DFT results

According to MS-PBEl, orthorhombic V2CoGa [Immm] has a D(E) averaged from about 0.2 eV below to about 0.2 eV above EF of 0.921 states/eV per atom and an average Fermi velocity of 2.563 10⁵ m/s.
According to WC, ZrIr6Al [P4/mmm] has a D(E) averaged from about 0.2 eV below to about 0.2 eV above EF of 0.863 states/eV per atom.
At the HSE06 hybrid DFT level, tetragonal Gd2Zn2In [P4/mbm] shows a D(E) averaged from about 0.2 eV below to about 0.2 eV above EF of 0.441 states/eV per atom, a near-EF spin polarization of -31.31 % and a largest single-site spin moment (m_max) of 7.317 Bohr magnetons.
At the DFT (PBEsol) level, monoclinic Ta2Pt2SiGe [Pm] shows a D(E) averaged from about 0.2 eV below to about 0.2 eV above EF of 0.356 states/eV per atom.
At the r2SCAN meta-GGA level, Y2Pt2In [Immm] (on the lattice of Y2Ni2In) shows a D(E) averaged from about 0.2 eV below to about 0.2 eV above EF of 0.542 states/eV per atom.
According to LDA (VWN), tetragonal NbSe [P4/nmm] has a D(E) averaged from about 0.2 eV below to about 0.2 eV above EF of 0.978 states/eV per atom.
At the DFT (PBEsol) level, rhombohedral Ta2ZnC [R-3m] shows a D(E) averaged from about 0.2 eV below to about 0.2 eV above EF of 0.321 states/eV per atom, an average Fermi velocity of 3.601 10⁵ m/s, a Voigt–Reuss–Hill shear modulus of 100.1 GPa, a VRH Young's modulus of 256.7 GPa, an elastic stiffness constant C11 of 368.5 GPa and an elastic stiffness constant C12 of 137.6 GPa.
At the WC level, orthorhombic Cd3SnS3Te [Amm2] (on the lattice of Pb3SnS3Te) shows a D(E) averaged from about 0.2 eV below to about 0.2 eV above EF of 0.070 states/eV per atom.
At the optPBE-vdW level, trigonal Mo2TiS2Se4 [P-3m1] shows a D(E) averaged from about 0.2 eV below to about 0.2 eV above EF of 0.415 states/eV per atom.
At the DFT (PBEsol) level, Ta3Pd2 [I4/mmm] (-1.5% biaxial strain in the (100) plane) shows a D(E) averaged from about 0.2 eV below to about 0.2 eV above EF of 0.689 states/eV per atom, a ΔE vs. the undeformed cell of 4.338 meV per atom and a mean in-plane stress (negative in compression) of -2.772 GPa.
According to PBEsol+D3(BJ), AgSn [R-3m] has a D(E) averaged from about 0.2 eV below to about 0.2 eV above EF of 0.337 states/eV per atom and an average Fermi velocity of 12.50 10⁵ m/s.
At the AM05 level, orthorhombic Mo3Co3Ni2 [Pmm2] shows a D(E) averaged from about 0.2 eV below to about 0.2 eV above EF of 1.115 states/eV per atom, a near-EF spin polarization of -28.24 % and a largest single-site spin moment (m_max) of 1.431 Bohr magnetons.
According to vdW-DF2, L21 NbCo2Al (-1.5% uniaxial strain along [001], other dimensions held) has a D(E) averaged from about 0.2 eV below to about 0.2 eV above EF of 0.300 states/eV per atom, an average Fermi velocity of 3.453 10⁵ m/s, a near-EF spin polarization of 84.34 %, a largest single-site spin moment (m_max) of 1.011 Bohr magnetons, a ΔE vs. the undeformed cell of 2.677 meV per atom and a uniaxial tensile stress (negative in compression) of -3.960 GPa. Measurements on unstrained NbCo2Al (Fm-3m) find an ordered moment of 0.67 μB (for Co).
According to r2SCAN meta-GGA, orthorhombic TiNbMo5 [Fmm2] (-0.5% uniaxial strain along [010]) has a D(E) averaged from about 0.2 eV below to about 0.2 eV above EF of 0.800 states/eV per atom, a ΔE vs. the undeformed cell of 0.322 meV per atom and a uniaxial tensile stress (negative in compression) of -1.184 GPa.
At the optB88-vdW+SOC level, cubic Be5Fe [F-43m] (-3% uniaxial strain along [001]) shows a D(E) averaged from about 0.2 eV below to about 0.2 eV above EF of 0.535 states/eV per atom, a largest single-site spin moment (m_max) of 1.209 Bohr magnetons and a largest orbital moment magnitude on any atom of 0.083 Bohr magnetons.
At the mBEEF level, monoclinic Y2Al3Si2 [C2/m] shows a D(E) averaged from about 0.2 eV below to about 0.2 eV above EF of 0.274 states/eV per atom.